{"compound": "tetragonal AlVTi", "space_group": "#107", "system": "using the CoVAl cell parameters", "method": "optB88-vdW", "net magnetic moment [μB/atom]": 0.12}
{"compound": "tetragonal HgPb2SeTe2", "space_group": "#139", "method": "PBEsol", "remark": "without LO-TO splitting", "highest zone-center phonon frequency [cm-1]": 161}
{"compound": "rhombohedral Al4PtGdGe2", "space_group": "#166", "method": "SevenNet-l3i5 (machine-learned potential)", "formation energy [eV/atom]": -0.68}
{"compound": "rhombohedral CaPS3", "space_group": "#148", "method": "B1WC", "computed band gap [eV]": 3.87}
{"compound": "tetragonal Ga4Ni5Mn", "space_group": "#123", "method": "HSE06", "computed band gap [eV]": 0.00}
{"compound": "TiNiAl4", "space_group": "F222", "method": "HSE12", "density of states within about 0.4 eV of the Fermi level [states/eV per atom]": 0.417}
{"compound": "cubic Cu3V", "space_group": "#225", "method": "PET-OMat-S (machine-learned potential)", "lowest optical phonon at the zone centre (negative if imaginary) [cm⁻¹]": 173.2}
{"compound": "hexagonal iridium monosilicide", "space_group": "#194", "method": "r2SCAN", "formation energy [eV/atom]": -0.57, "lab value": "IrSi (Pnma): formation enthalpy -127.6 kJ/mol (powder, high-temperature mixing calorimetry)"}
{"compound": "monoclinic AsFCl2", "space_group": "#8", "system": "1 GPa", "method": "PBEsol+D3(BJ)", "hole mass (harmonic mean over directions) [m_e]": 1.338}
{"compound": "trigonal Bi2PrCd3", "space_group": "#164", "method": "PBEsol", "net magnetic moment [μB/atom]": 0.42}
{"compound": "monoclinic Sn2Hg2S3Te", "space_group": "#8", "method": "r2SCAN", "remark": "doubtful: the gap is so narrow that the bands may be inverted", "hole mass (harmonic mean over directions) [m_e]": 0.463}
{"compound": "cubic BaPbO3", "space_group": "Pm-3m", "method": "MS-B86bl", "formation energy [eV/atom]": -1.56}
{"compound": "hexagonal Cr2GeN", "space_group": "#194", "system": "using the Ti2GeN cell parameters", "method": "r2SCAN", "mean distance to the nearest neighbour [Å]": 2.245, "mean distance from the Cr site to its 3 nearest neighbours [Å]": 2.090}
{"compound": "orthorhombic Cu3ClI2", "space_group": "#44", "method": "PBEsol+D3(BJ)", "lowest optical phonon at the zone centre (negative if imaginary) [cm⁻¹]": 36.33}
{"compound": "monoclinic Ga2Al4Au3La3", "space_group": "#8", "system": "+1.8% [001]/[010] shear strain", "method": "PET-OMat-S (machine-learned potential)", "energy relative to the unstrained cell [meV/atom]": 0.586, "shear stress [GPa]": 0.476}
{"compound": "monoclinic CdLi2SiS2Te2", "space_group": "#5", "system": "using the Li2ZnSiS2Te2 cell parameters", "method": "PET-OMat-S (machine-learned potential)", "bulk modulus [GPa]": 44}
{"compound": "tetragonal mercuric selenide", "space_group": "#136", "method": "PBEsol", "volume [Å³/atom]": 30.6, "lab value": "HgSe (F-43m): volume 28.07 Å³/atom (diffraction)"}
{"compound": "monoclinic GaAgMg2SeO3", "space_group": "#8", "method": "SevenNet-0 (machine-learned potential)", "volume [Å³/atom]": 15.5}
{"compound": "tetragonal RhLi3O4", "space_group": "#139", "method": "r2SCAN", "formation energy [eV/atom]": -1.28}
{"compound": "C8H18N2O4", "space_group": "C2/m", "method": "HISS", "computed band gap [eV]": 7.69}
{"compound": "trigonal Ir3MoSi5", "space_group": "#156", "method": "PET-OMat-S (machine-learned potential)", "volume [Å³/atom]": 16.0}
{"compound": "trigonal Al6CuNi3", "space_group": "#156", "system": "+1.5% [1-100]/[0001] shear strain", "method": "SOGGA", "computed band gap [eV]": 0.00}
{"compound": "hexagonal AuZr4C2As", "space_group": "#187", "method": "PET-OMat-S (machine-learned potential)", "lowest optical phonon at the zone centre (negative if imaginary) [cm⁻¹]": 73.41}
{"compound": "ZnVO3", "space_group": "C2/c", "system": "spins ferromagnetic", "method": "r2SCAN", "density of states within about 0.4 eV of the Fermi level [states/eV per atom]": 0.280, "spin polarisation near the Fermi level [%]": 99.77, "largest spin moment on one atom [μB]": 1.401}